DFT results

DFT (PBE) run on marcasite-type osmium dinitride finished: incompressibility = 359 GPa; vs lab value: bulk modulus = 358 GPa (synchrotron XRD in diamond-anvil cell)
r²SCAN+U run on Al₇CrO₁₀(OH)₄ in No. 4 finished: incompressibility = 206 GPa
r²SCAN+rVV10 run on Fr₂PoSe₄ in No. 63 finished: incompressibility = 19 GPa
r²SCAN+rVV10 run on Tl₃ZnCl₅ in No. 225 finished: incompressibility = 18 GPa
DFT (PBE) run on orthorhombic ruthenium diboride finished: incompressibility = 287 GPa; vs lab value: bulk modulus = 281 GPa (X-ray diffraction under pressure)
r²SCAN+rVV10 run on Tl₂Cd₃Se₄ in No. 62 finished: incompressibility = 32 GPa
DFT (PBE) run on B2 nickel monoaluminide finished: incompressibility = 161 GPa; vs lab value: bulk modulus = 166 GPa
DFT (PBE) run on ZnZrF6 in Fm-3m finished: incompressibility = 79 GPa